C6H8FNO2 (P41): theory against experiment

### Lattice constant a
| source | value | notes |
|---|---|---|
| HSE06+D3 | 6.55 Å | calculated |
| expt. | 6.596 Å | 150 K, diffraction |

### Lattice constant c
| source | value | notes |
|---|---|---|
| HSE06+D3 | 13.94 Å | calculated |
| expt. | 13.975 Å | 150 K, diffraction |

### Volume
| source | value | notes |
|---|---|---|
| r2SCAN+rVV10 | 8.02 Å³/atom | calculated |
| r2SCAN+D3(BJ)-ATM | 8.227 Å³/atom | calculated |
| HSE06+D3 | 8.308 Å³/atom | calculated |
| rVV10 | 8.138 Å³/atom | calculated |
| SevenNet-0+D3(BJ) (machine-learned potential) | 8.37 Å³/atom | calculated |
| expt. | 8.45 Å³/atom | 150 K, diffraction |